First-principles data

TiRu₆P₄ (P-6m2) / MS-B86bl / volume: 13.4 Å³ per atom
RbCdBiF₆ (P312) / GGA-PBEsol (remark: doubtful) / hole mass (harmonic mean over directions): 6.832 m_e
Be₂ZnHgSe₄ (I-4) / mTASK / mean electron mass: 0.26 electron masses
CdHg₆Se₇ (R3m) / PET-MAD-S 1.6 (machine-learned potential) / elastic constant C44: 11.08 GPa / Poisson's ratio (Hill average): 0.374 / longitudinal speed of sound in a polycrystal: 2.915 km/s / transverse speed of sound in a polycrystal: 1.308 km/s / elastic Debye temperature: 141.9 K
Ta₂RhAl₃ (P6₃/mmc) / rev-vdW-DF2 / density of states within about 0.4 eV of the Fermi level: 0.583 states/eV per atom
InGa₄As₃Sb₂ (R3m) / OFR2 / volume: 25.9 Å³ per atom
Se₂S (C2) / r2SCAN+D3(BJ) / lattice constant c: 4.808 Å / density: 4.006 g/cm³ / mean distance to the nearest neighbour: 2.227 Å / β of the conventional cell: 90.63 ° / shortest distance from Se to its first shell of neighbours: 2.227 Å / longest distance from Se to its first shell of neighbours: 2.383 Å
SrCF (C2/m) / GGA-PBEsol / lowest optical phonon at the zone centre (negative if imaginary): 77.79 cm⁻¹ / mean electronic relative permittivity: 2.910 / long-wavelength refractive index (mean over directions): 1.706
LT-TiPtGe / PBEsol on HSE06 bands + spin-orbit coupling (remark: doubtful: the result may have an error that comes from the set-up or the analysis) / hole mobility at 300 K (mean over directions): 85.83 cm²/(V s) / hole mobility at 300 K (in the strained plane, on average): 85.83 cm²/(V s) / hole mobility at 300 K (normal to the strained plane): 85.83 cm²/(V s)
CaTi₂Ir₂ (I4/mmm) / SevenNet-l3i5 (machine-learned potential) / elastic constant C44: 22.72 GPa / Poisson's ratio (Hill average): 0.418 / longitudinal speed of sound in a polycrystal: 4.131 km/s / transverse speed of sound in a polycrystal: 1.549 km/s / elastic Debye temperature: 193.4 K
ordered Ba₀.₇₅Ca₀.₂₅O (Cmmm) / r²SCAN / density: 5.514 g/cm³ / mean distance to the nearest neighbour: 2.618 Å / lattice constant a: 7.614 Å / lattice constant b: 10.73 Å / lattice constant c: 3.805 Å / mean distance from the Ca site to its 6 nearest neighbours: 2.584 Å
VFe₄AlSi₂ (R-3m), -1.5% biaxial strain in the (10-10) plane / HSE / lattice constant a: 3.909 Å / lattice constant c: 18.86 Å / density: 7.222 g/cm³ / mean distance to the nearest neighbour: 2.345 Å / shortest distance from V to its first shell of neighbours: 2.330 Å / longest distance from V to its first shell of neighbours: 2.390 Å
RbCdP (P63/mmc) / vdW-DF3-opt1 (remark: without LO-TO splitting) / top optical phonon: 269 cm⁻¹
black orthorhombic caesium lead triiodide, -1% biaxial strain in the (001) plane / optPBE-vdW / theoretical band gap: 2.55 eV
Pd₃Al (I4/mcm) / WC / energy of formation: -0.66 eV per atom
L12 PdCu₃, at 1.5 GPa / GGA-PBEsol / volume: 12.2 Å³ per atom [experimental value: PdCu3 (Pm-3m) at ambient pressure: volume = 12.56 Å³/atom (diffraction)]